{"compound": "(11-20)-oriented CdZn2Se2Te surface", "space_group": "P3m1, no. 156", "system": "slab thickness = 6.3 Å", "method": "r2SCAN+rVV10", "E_vac − E_CBM [eV]": 3.66}
{"compound": "RbGaPH", "space_group": "P3m1, no. 156", "method": "r2SCAN+D3(BJ)", "enthalpy of formation [eV per atom]": -0.49}
{"compound": "(100)-oriented BaPt4Si4 surface", "space_group": "I4/m, no. 87", "system": "slab thickness = 12.7 Å", "method": "BLYP", "remark": "doubtful: it includes the strain energy of another functional's geometry", "E_surf [J/m²]": 0.86}
{"compound": "PbZnS2", "space_group": "P3m1, no. 156", "system": "substitutional Cl on the S site (site 4 of 4), 1/16 substitution", "method": "PET-OMat-S (machine-learned potential)", "remark": "doubtful: it includes the strain energy of another functional's geometry", "substitutional energy [eV]": -0.28}
{"compound": "MoFe2Pt3", "space_group": "P4/mmm, no. 123", "method": "PBEsol", "C13 [GPa]": 180.0, "C33 [GPa]": 375.9, "C44 [GPa]": 145.6, "highest spin moment of any atom [μ_B]": 2.931, "polycrystalline Poisson's ratio ν (Hill average)": 0.279, "polycrystalline longitudinal elastic wave velocity vl [km/s]": 5.163}
{"compound": "Hf3ZrS5Se3", "space_group": "P3m1", "system": "Lu substituting for Hf (site 2 of 3), 1 in 9", "method": "r2SCAN+D3(BJ)", "lattice constant a [Å]": 3.699, "unit cell dimension c [Å]": 23.62, "average of the 6 shortest interatomic distances from the doping site [Å]": 2.642, "relative change in volume per atom [%]": -0.613}
{"compound": "(110)-oriented MgZrCo2 surface", "space_group": "Fm-3m, no. 225", "system": "slab thickness = 8.6 Å", "method": "r2SCAN", "WF [eV]": 4.10}
{"compound": "MgRuGa", "space_group": "I4mm", "system": "(110) surface, 13.5 Å film", "method": "LDA", "WF [eV]": 4.45}
{"compound": "(11-20)-oriented Fe4Ni3 surface", "space_group": "R3m, no. 160", "system": "slab thickness = 3.7 Å", "method": "EAM (force field)", "E_surf [J/m²]": 1.85}
{"compound": "CsLiPbSe2", "space_group": "C2/m, no. 12", "method": "PBEsol", "average electron effective mass [m_e]": 0.48}
{"compound": "BaVS3", "system": "(110) film, about 11 Å thick, with Te for the outermost S", "method": "SOGGA", "magnetization M [μB/atom]": 0.09}
{"compound": "ZrPt2Se6", "space_group": "P-3m1, no. 164", "system": "substitutional Hf on the Zr site, 1/4 substitution", "method": "r2SCAN+D3(BJ)", "substitutional energy [eV]": 0.05}
{"compound": "(110)-oriented V2Mo surface", "space_group": "I4/mmm, no. 139", "system": "slab thickness = 10.6 Å", "method": "LDA", "WF [eV]": 5.15}
{"compound": "KLaFe2O6", "space_group": "P4/mmm", "method": "HSE06", "remark": "doubtful", "spin polarization around the Fermi energy [%]": 99.66}
{"compound": "GaAl2AsSb2", "space_group": "Cm, no. 8", "method": "PBEsol", "remark": "doubtful", "static relative permittivity": 14.8}
{"compound": "V4AlB5", "space_group": "Amm2, no. 38", "method": "PET-MAD-S 1.6 (machine-learned potential)", "Debye temperature from elastic constants [K]": 875.0}
{"compound": "TaPd3", "space_group": "Pmmn", "system": "(001) surface, 9.7 Å film", "method": "r2SCAN", "WF [eV]": 4.79}
{"compound": "delafossite AgInO2", "space_group": "R-3m", "system": "Pd substituting for In, 1 in 7", "method": "PBE0", "total spin moment ms of the cell [μ_B]": 1, "highest spin moment of any atom [μ_B]": 0.718}
{"compound": "CaV2O6", "space_group": "C2/m", "system": "Cr substituting for V, 16.7% Cr", "method": "WC", "total spin moment ms of the cell [μ_B]": 1, "highest spin moment of any atom [μ_B]": 0.882}
{"compound": "Ba2ZnO3", "space_group": "C2/c, no. 15", "system": "substitutional Fe on the Zn site, 1/4 substitution", "method": "r2SCAN", "substitutional energy [eV]": 0.73}
{"compound": "Hf2ZrNbS8", "space_group": "P3m1, no. 156", "system": "substitutional As on the S site (site 1 of 8), 1/24 substitution", "method": "OFR2", "density of states N(E) averaged over approximately EF ± 0.4 eV [states/eV per atom]": 0.303}
{"compound": "W4Ta7Mo5", "space_group": "P-43m, no. 215", "method": "PET-OMat-S (machine-learned potential)", "cell volume per atom [Å3/atom]": 16.8}
{"compound": "Lu2Si2O7 (lutetium pyrosilicate)", "space_group": "P21/m, no. 11", "method": "r2SCAN", "calculated widest gap in the density of states around EF [eV]": 5.704, "calculated ε(lowest unoccupied) − ε(highest occupied) [eV]": 5.704, "measured": "Lu2Si2O7 (C2/m): optical gap = 7.15 eV (10 K, exciton peak in synchrotron VUV luminescence excitation)"}
{"compound": "(110)-oriented Sc3Se surface", "space_group": "I-4, no. 82", "system": "slab thickness = 7.8 Å", "method": "LDA (VWN)", "density of states N(E) averaged over approximately EF ± 0.2 eV [states/eV per atom]": 1.393}
{"compound": "(010)-oriented SrSnS2 surface", "space_group": "Cm, no. 8", "system": "slab thickness = 5.9 Å", "method": "HSE06", "average nearest-neighbor distance [Å]": 2.666, "height difference between the highest and lowest nuclei in the film [Å]": 2.933, "minimum interatomic distance [Å]": 2.584}
{"compound": "Y4CN", "space_group": "Imma, no. 74", "method": "PBEsol", "calculated VBM–CBM gap [eV]": 0.00}
{"compound": "FeCuAs2O6", "space_group": "R3", "method": "PBEsol", "enthalpy of formation [eV per atom]": -1.02}
{"compound": "(11-20)-oriented NiCu3Al3 surface", "space_group": "R3m, no. 160", "system": "slab thickness = 6.7 Å", "method": "LDA", "WF [eV]": 4.61}
{"compound": "(001)-oriented Ag2Al surface", "space_group": "C2/c, no. 15", "system": "slab thickness = 9.2 Å", "method": "MGGAC", "density of states N(E) averaged over approximately EF ± 0.2 eV [states/eV per atom]": 0.346}
{"compound": "Nb2W2CN3", "space_group": "P3m1, no. 156", "system": "substitutional Ti on the Nb site (site 1 of 4), dopant: Ti, 25%", "method": "r2SCAN+SOC", "density of states N(E) averaged over approximately EF ± 0.4 eV [states/eV per atom]": 0.218}
{"compound": "CrMnFeGa", "space_group": "F-43m, no. 216", "system": "substitutional Cd on the Mn site, 1/8 substitution", "method": "MACE-MPA-0 (machine-learned potential)", "substitutional energy [eV]": 1.90}
{"compound": "SnGe5Se3Te3", "space_group": "Cm, no. 8", "method": "PBEsol", "calculated widest gap in the density of states around EF [eV]": 0.253, "calculated ε(lowest unoccupied) − ε(highest occupied) [eV]": 0.253}